DFT results

Compound & Symmetry & Case & Functional & Remark & Result & experiment \\
\hline
FeCo3Cd4 & P4/mmm & - & SevenNet-l3i5 (machine-learned potential) & doubtful: it relaxed to a cell whose proportions differ from the given one's by over 8% & formation energy 0.37 eV per atom & - \\
Lu$_2$SbO$_2$ & I4/mmm, No. 139 & - & DFT-r2SCAN & - & density 9.083 g/cm³; mean distance to the nearest neighbour 2.425 Å; lattice constant a 3.761 Å; lattice constant c 13.02 Å; mean distance from the Sb site to its 20 nearest neighbours 3.628 Å & - \\
CsNa2As & R-3m & - & DFT-HSE06 & - & density 3.047 g/cm³; mean distance to the nearest neighbour 3.140 Å; lattice constant a 5.060 Å; lattice constant c 18.71 Å; shortest distance from Na to another atom 2.970 Å & - \\
Sc$_4$PdPt$_2$Ga & R$\bar{3}$m, No. 166 & -0.75% uniaxial strain along [0001] & DFT-HSE06 & - & density of states within about 0.2 eV of the Fermi level 0.464 states/eV per atom; energy relative to the unstrained cell 0.470 meV/atom; uniaxial stress, positive in tension -1.175 GPa & - \\
MnSnCl$_6$ & P312, No. 149 & - & DFT-HSE06 & not the ground state & magnetic moment 0.62 μB per atom & - \\
ordered Ta$_{0.5}$Nb$_{0.5}$Ni$_2$ & P$\bar{3}$m1, No. 164 & - & DFT-PBEsol & without LO-TO splitting & highest zone-center phonon 391 cm⁻¹ & - \\
C$_2$H$_6$Br$_5$SeTa & Cmc2$_1$, No. 36 & +0.8% biaxial strain in the (100) plane & optB88-vdW & - & hole mass (harmonic mean over directions) 2.474 m_e & - \\
tetragonal CHN & - & at 2 GPa & PBE0 & - & theoretical smallest direct gap 8.970 eV & - \\
Ni$_2$Ag$_2$Sn$_3$ & Amm2, No. 38 & - & vdW-DF2 & - & formation energy 0.17 eV per atom & - \\
InAlO3 & R3c & -1.5% biaxial strain in the (0001) plane & DFT-r2SCAN & - & electron effective mass 0.32 electron masses & - \\
CsCaBiBr$_6$ & P$\bar{3}$1m, No. 162 & - & DFT-r2SCAN & doubtful & hole mass (harmonic mean over directions) 1.759 m_e & - \\
Sc2SnN & P63/mmc & - & PET-MAD-S 1.6 (machine-learned potential) & - & shear modulus (Hill average) 82.32 GPa; Young's modulus (Hill average) 196.9 GPa; elastic constant C11 212.6 GPa; elastic constant C12 58.08 GPa; elastic constant C13 49.02 GPa; elastic constant C33 235.4 GPa & - \\
PtPd2Ni6 & C2/m & - & PET-OMat-S (machine-learned potential) & - & lowest optical phonon at the zone centre (negative if imaginary) 110.0 cm⁻¹ & - \\
Ag$_4$Co & Ibam, No. 72 & +1.5% uniaxial strain along [100], other dimensions held & DFT-PBEsol & - & density of states within about 0.2 eV of the Fermi level 0.725 states/eV per atom; spin polarisation near the Fermi level -59.56 %; largest spin moment on one atom 1.669 μB; energy relative to the unstrained cell 1.473 meV/atom; uniaxial stress, positive in tension 1.883 GPa & - \\
AgCr$_4$MnSe$_8$ & F$\bar{4}$3m, No. 216 & -2.4% biaxial strain in the (001) plane & DFT-HSE06 & - & theoretical band gap 0.00 eV & - \\
AlB2-type CrB2 & P6/mmm & - & LDA+SOC & doubtful: the run may have ended in a false, metastable or unconverged electronic or spin state & magnetic moment 0.00 μB per atom & - \\
CaSr3Pd & I4mm & - & DFT-PBEsol & - & formation energy -0.26 eV per atom & - \\
C$_4$H$_{12}$CuN$_2$O$_6$ & C2/c, No. 15 & - & r²SCAN+D3(BJ) & without LO-TO splitting & highest zone-center phonon 3510 cm⁻¹ & - \\
In$_2$Al$_4$P$_3$Sb$_3$ & P3m1, No. 156 & - & PET-OMAD-S (machine-learned potential) & - & volume 26.1 Å³ per atom & - \\
SnBe3S3Se & Pmm2 & - & DFT-PBEsol & - & lowest optical phonon at the zone centre (negative if imaginary) 22.40 cm⁻¹ & - \\
LiLa2RuO6 & C2/m & - & M06 & - & magnetic moment 0.30 μB per atom & - \\
BeCd$_5$Se$_6$ & P3m1, No. 156 & - & DFT-PBEsol & - & hole mass (harmonic mean over directions) 0.220 m_e & - \\
AgCdSbS$_4$ & I$\bar{4}$, No. 82 & - & DFT-PBEsol & - & electron effective mass 0.22 electron masses & - \\
C$_{28}$H$_{24}$N$_2$O$_4$S$_4$ & P$\bar{1}$, No. 2 & - & r²SCAN+rVV10 & - & electron effective mass 2.14 electron masses & - \\
Hf$_2$MnCdC & P4/mmm, No. 123 & - & DFT (LDA) & - & density of states within about 0.4 eV of the Fermi level 0.592 states/eV per atom & - \\
W$_7$Ge & I4/mmm, No. 139 & - & PET-OMat-S (machine-learned potential) & - & volume 16.0 Å³ per atom & - \\
Nb8Ta3AlMo4 & Pm-3m & - & DFT-r2SCAN & - & volume 17.2 Å³ per atom & - \\
AgIn2Cl7 & R-3m & - & DFT-r2SCAN & - & electron effective mass 0.27 electron masses & - \\
Cu$_4$CrTe$_3$Se & Cm, No. 8 & - & SOGGA11 & - & density of states within about 0.2 eV of the Fermi level 0.462 states/eV per atom; spin polarisation near the Fermi level 89.93 %; largest spin moment on one atom 2.439 μB & - \\
Cd4ZnHgSe5Te & Cm & +3% uniaxial strain along [001] & DFT-HSE06 & - & longest distance from Hg to its first shell of neighbours 2.791 Å; mean transverse strain -1.068 % & - \\
Cr$_3$Au$_5$ & Cmmm, No. 65 & +1.5% biaxial strain in the (001) plane & DFT-PBEsol & not the ground state & volume 16.5 Å³ per atom & - \\
ZnTe & P6422 & -3.6% biaxial strain in the (11-20) plane & M05 & - & theoretical band gap 1.85 eV & unstrained ZnTe (F-43m): band gap = 2.39 eV (2 K) \\